Computed values

Task: estimate the AM05 result for a sheet of PbZnTe2 (-0.5% biaxial strain in its plane) (remark: doubtful).
Answer: ionization potential 5.36 eV

Task: estimate the PBEsol result for CeLaZn4 (Imm2) (+1.5% biaxial strain in the (001) plane).
Answer: lattice constant a 4.618 Å, lattice constant b 7.437 Å, lattice constant c 7.205 Å, density 7.256 g/cm³, mean distance to the nearest neighbour 2.723 Å and shortest distance from La to its first shell of neighbours 3.107 Å

Q: What does MACE-MPA-0 (machine-learned potential) give for Ba2VNbO6 (P4/mmm) (+0.75% uniaxial strain along [001])?
A: The energy relative to the unstrained cell is 0.314 meV/atom and the uniaxial stress, positive in tension is 0.976 GPa.

Q: What does GFN1-xTB (tight binding) give for NbZr3Se8 (Pmm2) (remark: doubtful: it relaxed to a cell whose proportions differ from the given one's by over 8%)?
A: The volume is 22.4 Å³ per atom.

Q: What does SevenNet-0 (machine-learned potential) give for TaNbO4 (Cmmm)?
A: The lowest optical phonon at the zone centre (negative if imaginary) is 65.51 cm⁻¹.

Q: What does PBEsol give for a nanosheet of TiReS4?
A: The work function is 5.81 eV.

Task: estimate the HSE06@PBE result for monoclinic Sn3GeSi2N8 (Pm).
Answer: computed band gap 2.28 eV

Q: What does PBE give for Ca3In (Fm-3m)?
A: The density of states within about 0.2 eV of the Fermi level is 0.697 states/eV per atom and the mean Fermi velocity is 4.195 10⁵ m/s.

Task: estimate the PBE result for monoclinic In3AlN4 (Pm).
Answer: volume 14.5 Å³ per atom

Task: estimate the PBE result for monoclinic Sc7InN8 (P2/m) (-3.6% uniaxial strain along [001]).
Answer: computed smallest direct gap 0.224 eV

Q: What does PBEsol give for orthorhombic Fe2CoPtNi4 (Pmmm)?
A: The density of states within about 0.2 eV of the Fermi level is 0.616 states/eV per atom, the spin polarisation near the Fermi level is -46.39 % and the largest spin moment on one atom is 2.855 μB.

Q: What does PBEsol give for tetragonal Mn6ZnSnC2 (P4/mmm) (+1.2% uniaxial strain along [100])?
A: The net moment is 0.82 μB per atom.
When unstrained MnSn0.166667Zn0.166667C0.333333 (alloy, Pm-3m) is measured, the saturation moment per atom is 0.192 μB (1.8 K, isothermal magnetization M(H)).